Zr3Si (P4_2/n) was studied in rev-vdW-DF2, where its density of states within about 0.4 eV of the Fermi level equals 0.985 states/eV per atom.
Pt3In2 (P6_3/mmc) (-1.5% axial strain in the [0001] direction) was studied in LAK (remark: doubtful), where its density of states within about 0.4 eV of the Fermi level equals 0.216 states/eV per atom.
Ba3ZrTi2Se9 (P4mm) (-2.4% biaxial strain in the (100) plane) was studied in GGA-PBE, where its density of states within about 0.4 eV of the Fermi level equals 0.252 states/eV per atom.
Within r²SCAN, TaNbMo2Al12 (Pmmm) (-3% biaxial strain in the (001) plane) is found to have a density of states within about 0.4 eV of the Fermi level of 0.371 states/eV per atom, an energy relative to the unstrained cell of 32.06 meV/atom and a mean in-plane stress, positive in tension of -11.68 GPa.
ordered Ta0.5Nb0.5N (P2/m) was studied in LDA, where its density of states within about 0.4 eV of the Fermi level equals 0.421 states/eV per atom.
Within TPSS, Mo6Cr7 (R-3m) is found to have a density of states within about 0.4 eV of the Fermi level of 1.149 states/eV per atom.
spinel Ni3O4 was studied in GGA-PBEsol (remark: not the ground state; doubtful), where its density of states within about 0.4 eV of the Fermi level equals 0.639 states/eV per atom.
Within GGA-PBEsol, Y3Al2 (P4_2/mnm) is found to have a density of states within about 0.4 eV of the Fermi level of 1.198 states/eV per atom.
half-Heusler MnPdSb (FM state) was studied in GGA-PBE, where its density of states within about 0.4 eV of the Fermi level equals 0.306 states/eV per atom, its spin polarisation near the Fermi level equals 47.48 % and its largest spin moment on one atom equals 3.936 μB. Experimentally, MnPdSb (F-43m) has an ordered moment of 3.95 μB (for Mn, XMCD sum rules).
TiMoN2 (Cc) ((100) biaxial strain, ε = -1.5%) was studied in r²SCAN, where its density of states within about 0.4 eV of the Fermi level equals 0.398 states/eV per atom, its energy relative to the unstrained cell equals 8.003 meV/atom and its mean in-plane stress, positive in tension equals -8.286 GPa.
Within PBE+D3(BJ), Cu2Cd5 (P6_3/mmc) (+1.5% axial strain in the [0001] direction) is found to have a density of states within about 0.4 eV of the Fermi level of 0.237 states/eV per atom.
HfW2ZrSi4 (Pm) was studied in LDA, where its density of states within about 0.4 eV of the Fermi level equals 0.508 states/eV per atom.
Within LAK, HfTi3Si4 (Pm) is found to have a density of states within about 0.4 eV of the Fermi level of 0.332 states/eV per atom.
HgBi2O6 (P4_2/mnm) was studied in GGA-PBEsol (remark: doubtful), where its density of states within about 0.4 eV of the Fermi level equals 0.258 states/eV per atom.
CaZrCo10 (P6/mmm) was studied in GGA-PBE, where its density of states within about 0.4 eV of the Fermi level equals 1.349 states/eV per atom, its spin polarisation near the Fermi level equals -71.14 % and its largest spin moment on one atom equals 1.730 μB.
Nb2Pt3SSe9 (P3m1) was studied in PBE+D3(BJ), where its density of states within about 0.4 eV of the Fermi level equals 0.413 states/eV per atom.